## L12 LaPd3 in Pm-3m
r2SCAN meta-GGA results
bulk modulus K: 120 GPa

## pyrite-type lead(IV) oxide, (001)-plane biaxial strain: -1%
r2SCAN meta-GGA results
density ρ: 10.31 g/cm3
mean nearest-neighbor separation: 2.178 Å
smallest first-neighbour distance of lead: 2.178 Å
maximum distance from Pb to its first-shell neighbors: 2.203 Å
out-of-plane strain ε⊥ for the (001) orientation: 1.093 %
observed: unstrained PbO2 (plattnerite (rutile type), P42/mnm): density = 9.42 g/cm³

## skippenite (Bi2Se2Te), [0001] axis strained uniaxially by +2.4%
HSEsol results
computed E_gap: 1.4 eV
observed: unstrained Bi2Se2Te (alloy, R-3m): band gap = 0.25 eV (ARPES at 10-80 K)

## TiMo2Si3Ge3 in C2, +1.2% uniaxial strain along [010]
DFT-LDA results
electronic DOS in a window of about ±0.2 eV centered on the Fermi energy: 0.379 states/eV per atom

## C12H12N2O2 in P-1, at 3 GPa
HSE06+D3 results
computed E_gap: 1.8 eV

## orthorhombic ordered WSi1.5Ge0.5 in Amm2, [100] axis strained uniaxially by +2.4%
r2SCAN meta-GGA results
electronic DOS in a window of about ±0.2 eV centered on the Fermi energy: 0.085 states/eV per atom
E(ε) − E(0): 10.44 meV atom⁻¹
tension-positive uniaxial stress: 9.966 GPa

## tetragonal lithium orthoantimonate in I4/mmm
r2SCAN meta-GGA results
formation energy from the elements: -2.0 eV/atom

## rhombohedral Fe2BiScO6 in R3, ferromagnetic
DFT (PBEsol) results
remark: doubtful
volume: 11 Å³ per atom